Computed values

## Cs4ZnSb2 (#166)
DFT-HSE06 results
calculated smallest direct gap: 1.592 eV
harmonic mean of the directional hole effective masses: 1.280 mₑ

## YScLu4Ta2O14 (#12)
DFT-r2SCAN results
direction-averaged optical dielectric constant: 4.452
direction-averaged n(0): 2.110

## ZrMo3C2N2 (#47), lattice parameters set to ZrNb3C2N2 values
DFT-r2SCAN results
average DOS within approximately ±0.2 eV of the Fermi level: 0.656 states/eV per atom

## Na3As-type lithium phosphide, at p = 3 GPa
WC results
calculated VBM–CBM gap: 0.5 eV

## YWN3 (Pm)
DFT-PBEsol results
me*: 0.27 mₑ

## Ir3Ni2 (#12)
DFT-r2SCAN results
average DOS within approximately ±0.2 eV of the Fermi level: 1.024 states/eV per atom

## LaAl2LuO6 (#156)
MACE-MPA-0 (machine-learned potential) results
E_form: -3.1 eV atom⁻¹

## Y4AlGaN6 (#12)
optB88-vdW results
harmonic mean of the directional hole effective masses: 0.464 mₑ

## Pb2SnS2Te (#164), +1.2% uniaxial deformation along [0001]
WC results
volume per atom: 27 A^3/atom

## NbW2RuC4 (#35)
r²SCAN+SOC results
average DOS within approximately ±0.2 eV of the Fermi level: 0.253 states/eV per atom

## BaFe2C2 (#139), ε_biax = +1.5% in the (001) plane
SOGGA results
average DOS within approximately ±0.2 eV of the Fermi level: 0.566 states/eV per atom
strain energy per atom: 6.685 meV per atom
average in-plane stress (tensile positive): 5.411 GPa

## CuPb2P3 (#44)
DFT-r2SCAN results
E_form: 0.1 eV atom⁻¹

## A15 Ta3Au, ε_biax = +0.5% in the (001) plane
r²SCAN+SOC results
average DOS within approximately ±0.2 eV of the Fermi level: 1.287 states/eV per atom
strain energy per atom: 1.256 meV per atom
average in-plane stress (tensile positive): 2.305 GPa

## MgZn2SSe2 (P3m1)
PET-OMat-S (machine-learned potential) results
E_form: -0.7 eV atom⁻¹

## Al4N3P (Pm), +3% biaxial strain in the (001) plane
DFT-r2SCAN results
calculated VBM–CBM gap: 1.1 eV

## Sr3BaO4 (#221)
DFT-PBEsol results
lowest zone-center optical phonon frequency (negative if imaginary): 77.76 cm⁻¹
lattice thermal conductivity (κxx + κyy + κzz)/3 at 300 K: 3.518 W m⁻¹ K⁻¹
isotopically pure lattice thermal conductivity κ_pure at 300 K, averaged over x, y and z: 3.522 W m⁻¹ K⁻¹

## TiCu3In2 (#123)
DFT-PBEsol results
calculated density: 8.360 g/cm³
mean distance to the closest neighbouring atom: 2.702 Å
lattice parameter along the a axis: 3.043 Å
lattice parameter c: 10.04 Å
average Cu-site bond length (first coordination sphere): 2.844 Å

## zinc tin phosphide (#115), ε_biax = +2% in the (001) plane
MS2 results
strain energy per atom: 5.383 meV per atom
average in-plane stress (tensile positive): 2.193 GPa

## MgZrAuAg (#216)
r²SCAN+SOC results
average DOS within approximately ±0.2 eV of the Fermi level: 0.452 states/eV per atom
average band velocity magnitude at EF: 4.745 10⁵ m/s

## niobium arsenide (#109)
BLYP results
volume per atom: 19 A^3/atom
expt.: volume = 17.39 Å³/atom (diffraction)

## Au5Al (#189)
DFT-PBEsol results
volume per atom: 17 A^3/atom

## AlB2-type zirconium diboride
DFT-r2SCAN results
resistivity ρ at 300 K: 5 micro-ohm cm
expt.: resistivity = 10 μΩ cm (AlB2-type hexagonal, ceramic, 300 K, four-probe ac resistivity)

## B3 beryllium telluride, -2.25% uniaxial deformation along [110]
DFT-PBEsol results
remark: without LO-TO splitting
highest Γ-point phonon frequency: 486 cm⁻¹
expt.: BeTe (F-43m): highest zone-centre phonon = 461 cm⁻¹ (film, Raman scattering)

## Rb2TlI3 (#71)
HISS+SOC results
B0: 12 GPa